Computed values

Au (Fm-3m), (001) surface, 10.2 Å film
functional: LDA
density of states within about 0.2 eV of the Fermi energy: 0.269 states/eV per atom

Ga3P2As (P3m1), Si substituting for P (site 2 of 2), 1 in 8
functional: MS2
calculated widest band gap in the vicinity of the Fermi level: 1.430 eV
calculated ε(lowest unoccupied) − ε(highest occupied): 0.000 eV

GaInCu$_{2}$Te$_{4}$ (I-4)
functional: PW91
calculated widest band gap in the vicinity of the Fermi level: 0.239 eV
calculated ε(lowest unoccupied) − ε(highest occupied): 0.239 eV
experiment: GaInCu2Te4 (alloy, I-42d): band gap = 1.27 eV (film, optical absorption)

double perovskite InAgCs$_{2}$F$_{6}$
functional: HSE06@PBE
calculated bandgap: 4.03 eV

digallium trisulfide (Imm2), (100) surface plane, 3.6 Å thin film
functional: HSE06
ionization energy: 6.89 eV

LiH (Fm-3m)
functional: AM05
calculated widest band gap in the vicinity of the Fermi level: 2.741 eV
calculated ε(lowest unoccupied) − ε(highest occupied): 2.741 eV

SnSiO$_{4}$ (I-4)
functional: PBEsol
unit-cell parameter a: 5.258 Å
c lattice constant: 7.736 Å

tungsten hemiboride (I4/mcm), neutral W vacancy, -2% biaxial strain in the (001) plane, 24-atom supercell
functional: r2SCAN
density of states within about 0.4 eV of the Fermi energy: 0.438 states/eV per atom

ThAsTe (P4/nmm)
functional: SevenNet-l3i5 (machine-learned potential)
C$_{44}$: 26.99 GPa
ν$_{VRH}$: 0.343
longitudinal sound velocity v$_{l}$ (polycrystalline): 3.364 km/s
shear sound speed (polycrystalline): 1.645 km/s
Debye temperature from elastic wave velocities: 182.0 K

Al$_{2}$NiTi$_{3}$Hf$_{3}$ (Amm2)
functional: PBEsol
calculated bandgap: 0.00 eV

WSO6 (R-3)
functional: LDA
remark: doubtful: it includes the strain energy of another functional's geometry
E$_{form}$: -1.71 eV atom⁻¹

IrMn$_{3}$N (Pm-3m), Ir-site Pb, 25% Pb doping
functional: LDA
remark: doubtful
density of states within about 0.4 eV of the Fermi energy: 1.134 states/eV per atom

MgPbSSe (R3m), (11-20) surface, 8.1 Å film
functional: PBE0@PBE
calculated direct band gap: 3.425 eV

GeBi$_{2}$Te$_{4}$ (R-3m), two-dimensional crystal, 2-layer stack
functional: PBEsol
conduction band minimum below the vacuum level: 4.32 eV

NiPtV (Imm2), (110) surface plane, 6.5 Å thin film
functional: PBE
⟨d$_{NN}$⟩: 2.520 Å
separation of the film's two opposite outermost atomic planes: 4.302 Å
shortest interatomic distance: 2.485 Å

PtZrS$_{2}$Se$_{2}$, two-dimensional crystal
functional: PBEsol
remark: doubtful
conduction band minimum below the vacuum level: 5.23 eV

GeSi$_{2}$C$_{2}$Sn (P3m1), Ge-site B, on 1 of 4 sublattice sites
functional: WC
density of states within about 0.4 eV of the Fermi energy: 0.092 states/eV per atom

GaAl$_{2}$Li$_{3}$O$_{6}$ (C2/m)
functional: r2SCAN+D3(BJ)-ATM
longitudinal sound velocity v$_{l}$ (polycrystalline): 8.568 km/s
shear sound speed (polycrystalline): 5.146 km/s
Debye temperature from elastic wave velocities: 840.7 K

B20 rhodium monosilicide (P2$_{1}$3), (001) surface plane, 7.1 Å thin film
functional: r2SCAN
remark: doubtful: it includes the strain energy of another functional's geometry
surface energy per unit area: 1.50 J m-2

CsCNS (Pnma), (100) surface plane, 15.9 Å thin film
functional: r2SCAN
ionization energy: 5.75 eV

Pt$_{4}$NiPdFeMn (Amm2)
functional: PBE
density of states within about 0.4 eV of the Fermi energy: 0.825 states/eV per atom
electron spin polarization in an energy window around E$_{F}$: -15.81 %
maximum site-projected spin moment: 3.740 μB
enthalpy of mixing ΔH$_{mix}$ from the Amm2 end members MnFePdNi$_{5}$ and MnFePdPt$_{5}$: -25.20 meV atom⁻¹

MoWMn<sub>2</sub>Co<sub>4</sub>P<sub>4</sub> (Pm)
functional: PBEsol
density of states within about 0.4 eV of the Fermi energy: 0.768 states/eV per atom
electron spin polarization in an energy window around E$_{F}$: 3.22 %
maximum site-projected spin moment: 2.583 μB
enthalpy of mixing ΔH$_{mix}$ from the Pmn21 end members WMnCo$_{2}$P$_{2}$ and MoMnCo$_{2}$P$_{2}$: -0.521 meV atom⁻¹

Al$_{2}$GaSb$_{3}$ (Imm2), (010) surface plane, 6.5 Å thin film
functional: PBEsol
ionization energy: 4.70 eV

Mo$_{3}$WN$_{4}$ (P-3m1), neutral antisite W on the Mo sublattice (site 1 of 2), relative to the pure elements, supercell of 32 atoms
functional: LDA
formation energy: 0.25 eV